Crystal  Symmetry  Case  measured  Method  Remark  Result
orthorhombic Ti₂PdAu  Pmm2, #25  +1.5% uniaxial strain along [001]  -  GGA-PBEsol  -  density of states within about 0.2 eV of the Fermi energy 1.124 states/eV per atom; average Fermi velocity 2.644 10⁵ m/s; E(ε) − E(0) 2.235 meV per atom; uniaxial stress (tension positive) 3.022 GPa
α-copper indium diselenide  -  +0.8% biaxial strain in the (100) plane  unstrained CuInSe2 (chalcopyrite, I-42d): a = 5.785, c = 11.56 Å (298 K), density = 5.77 g/cm³  GGA-PBEsol  -  unit-cell edge length c 11.70 Å; crystal density 5.762 g/cm³; average nearest-neighbor distance ⟨dNN⟩ 2.457 Å; minimum distance from Cu to its nearest neighbors 2.403 Å; maximum first-shell Cu–neighbour separation r_max 2.404 Å; lattice strain perpendicular to the (100) planes -1.094 %
monoclinic Ta₃SbN₄O₄  Cm, #8  -  -  HSE06@PBE  -  calculated band gap Eg 3.4 eV
palladium(II) bromide  -  ultrathin sheet  -  HSE06 hybrid DFT  doubtful: this k-mesh is coarse for a metal  work function Φ 5.6 eV
NaS  P63/mmc  -  -  revPBE  doubtful: it includes the strain energy of another functional's geometry  energy per atom referenced to the P6̄2m structure 573.0 meV per atom
ScPS4  I-4  -  -  PET-OMAD-S (machine-learned potential)  doubtful: it relaxed to a cell whose proportions differ from the given one's by over 8%  enthalpy of formation -0.8 eV atom⁻¹
cubic PbCaFeNbO₆  F4̄3m, #216  -  -  r2SCAN meta-GGA  -  cell volume per atom 12 Å3/atom
monoclinic V₉Ga₈Al₄  C2/m, #12  -  -  GGA-PBE  -  cell volume per atom 16 Å3/atom
hexagonal KCuAs  P6₃/mmc, #194  -  -  revPBE  doubtful  density of states within about 0.2 eV of the Fermi energy 0.682 states/eV per atom
orthorhombic Pt₃Zn₃Sn₂  Pmm2, #25  +1% biaxial strain in the (010) plane  -  GGA-PBEsol  -  density of states within about 0.2 eV of the Fermi energy 0.359 states/eV per atom; average in-plane stress (σxx + σyy)/2 (tensile > 0) 1.718 GPa
monoclinic ZrSi₅N₈  Pm, #6  -  -  GGA-PBEsol  -  calculated band gap Eg 2.6 eV
trigonal MgCd₂Te₃  P3m1, #156  -  -  PET-OMat-S (machine-learned potential)  -  frequency of the lowest Γ-point optical mode (negative values denote imaginary frequencies) 26.36 cm^-1
monoclinic Ga₃Al₃N₄As₂  Cm, #8  -  -  PET-OMat-S (machine-learned potential)  without LO-TO splitting  highest Γ-point phonon frequency 589 cm^-1
orthorhombic Ga₃PAs₂  Imm2, #44  -  -  r2SCAN meta-GGA  -  directional harmonic mean hole mass ⟨1/mh*⟩⁻¹ 0.138 mₑ
MgZnO2  C2/m  +3% uniaxial strain along [010]  -  GGA-PBEsol  -  E(ε) − E(0) 6.187 meV per atom; uniaxial stress (tension positive) 6.774 GPa
rhombohedral ordered Si₀.₅Sn₀.₅  R3m, #160  -3% biaxial strain in the (0001) plane, other dimensions held  -  GGA-PBE  doubtful  electron effective mass m* 0.23 mₑ
GaTe  -  sheet, -2.4% biaxial strain in its plane  -  GGA-PBE  -  E(ε) − E(0) 10.60 meV per atom; average in-plane stress σ2D (+ tensile, − compressive) -1.836 N/m
orthorhombic ordered Sn₀.₅Ge₀.₅O₂  Cmmm, #65  +2.25% shear strain between [100] and [001]  -  rigid-ion Morse (force field)  -  frequency of the lowest Γ-point optical mode (negative values denote imaginary frequencies) 165.9 cm^-1
orthorhombic ZrTa₂NbN₄  Cmmm, #65  at 1.5 GPa  -  r2SCAN meta-GGA  -  cell volume per atom 11 Å3/atom
cubic cuprous oxide  Pn3̄m, #224  -  highest zone-centre phonon = 605 cm⁻¹ (cuprite, single crystal, infrared reflectance with Kramers-Kronig transformation)  GGA-PBE  without LO-TO splitting  highest Γ-point phonon frequency 620 cm^-1
rhombohedral Ti₂SiN  R3̄m, #166  +2.25% biaxial strain in the (11-20) plane  -  WC  -  density of states within about 0.2 eV of the Fermi energy 0.651 states/eV per atom; average Fermi velocity 3.957 10⁵ m/s
hexagonal HfVB₂  P6₃/mmc, #194  -  -  GGA-PBE  -  lattice parameter a 3.406 Å; unit-cell edge length c 9.520 Å
rhombohedral InBN₂  R3m, #160  -  -  GGA-PBE  -  crystal density 5.923 g/cm³; average nearest-neighbor distance ⟨dNN⟩ 1.713 Å; lattice parameter a 3.091 Å; unit-cell edge length c 15.61 Å; average nearest-neighbor distance at the 4-coordinate In site 2.099 Å
orthorhombic Hf₄CN₂  Cmme, #67  at 2.5 GPa  -  PET-OMAD-S (machine-learned potential)  -  cell volume per atom 13 Å3/atom